Simulation summary

ordered Ba0.5Sr0.5ZrO3 (Pmm2) by MACE-MPA-0 (machine-learned potential) → bulk modulus 143 GPa
ZrPtSi (F-43m) by r2SCAN meta-GGA → bulk modulus 166 GPa
Mg2Cd3Co3O8 (Pm) by SevenNet-l3i5 (machine-learned potential) (remark: not the ground state) → bulk modulus 97 GPa
ordered ZnSe0.5Te0.5 (P3m1) by vdW-DF-C09 → bulk modulus 65 GPa
MoRh (P4/mmm) by DFT (PBEsol) → bulk modulus 298 GPa
ReSSe (P-6m2) by PBE+D3(BJ) → bulk modulus 36 GPa
GaAl2As3 (P3m1), on the lattice of GaAl2P3 by DFT (PBE) → bulk modulus 109 GPa
In5GaAs5Sb (P3m1) by PET-MAD-S 1.6 (machine-learned potential) → bulk modulus 54 GPa
InScO3 (R3c) by MACE-MPA-0 (machine-learned potential) → bulk modulus 162 GPa
CSi3 (P3m1) by r2SCAN meta-GGA → bulk modulus 120 GPa
NaCl-type SnSe by SevenNet-0 (machine-learned potential) → bulk modulus 48 GPa; vs experiment: SnSe (alpha-SnSe, GeS type, orthorhombic Pnma): bulk modulus = 31.1 GPa (synchrotron powder XRD in DAC)
CaTiO2Se (P4/mmm) by DFT (PBE) → bulk modulus 106 GPa
Ca2LaIrO6 (R-3) by MACE-MPA-0 (machine-learned potential) → bulk modulus 119 GPa
Co2PtNi5 (P4/mmm) by SevenNet-l3i5 (machine-learned potential) → bulk modulus 245 GPa
FeCoPtNi (Pmmm) by PET-OMat-S (machine-learned potential) → bulk modulus 179 GPa
ordered Si0.5Ge0.5 (P63/mmc) by optB88-vdW → bulk modulus 60 GPa
Co (Fm-3m) by MACE-MPA-0 (machine-learned potential) → bulk modulus 206 GPa; vs experiment: bulk modulus = 182 GPa (300 K)
CsCl-type YMg by DFT (PBEsol) → bulk modulus 44 GPa; vs experiment: bulk modulus = 42 GPa (Voigt average from measured stiffnesses)
In6PAs5 (P3m1) by DFT-LDA → bulk modulus 61 GPa
AgAuS (Cmcm) by SevenNet-0 (machine-learned potential) → bulk modulus 33 GPa
HgI2-type ZnCl2 by r2SCAN+D3(BJ) → bulk modulus 22 GPa; vs experiment: ZnCl2 (low-pressure phase): bulk modulus = 15.1 GPa
GaYN2 (P-6m2) by DFT (PBE) → bulk modulus 122 GPa
TiMg (Pm-3m) by DFT (PBE) → bulk modulus 72 GPa
Au by MS2 → bulk modulus 180 GPa; vs experiment: bulk modulus = 180 GPa (fcc)
bcc Fe (Im-3m) by DFT (PBE) → bulk modulus 192 GPa; vs experiment: bulk modulus = 172 GPa (polycrystal, 298 K)
TiMoS4 (P-6m2) by GFN1-xTB (tight binding) (remark: doubtful: it relaxed to a cell whose proportions differ from the given one's by over 8%) → bulk modulus 54 GPa
MnN (Fm-3m) by DFT (PBEsol) (remark: not the ground state; doubtful) → bulk modulus 252 GPa; vs experiment: MnN (I4/mmm): bulk modulus = 173 GPa (powder, X-ray diffraction in a diamond anvil cell)
B1 PbSe by DFT (PBEsol) → bulk modulus 54 GPa; vs experiment: bulk modulus = 47.9 GPa (rock salt, 298 K, high-pressure neutron powder diffraction)
ordered Sc0.5In0.5N (R-3m) by DFT (PBE) → bulk modulus 179 GPa
ordered Hf0.25Zr0.25Ti0.5Si (Pm) by MACE-MPA-0 (machine-learned potential) → bulk modulus 155 GPa
ordered In0.25Sc0.25Al0.5N (P-42m) by DFT (PBEsol) → bulk modulus 168 GPa
InGa3Sb4 (R3m) by MACE-MPA-0 (machine-learned potential) → bulk modulus 46 GPa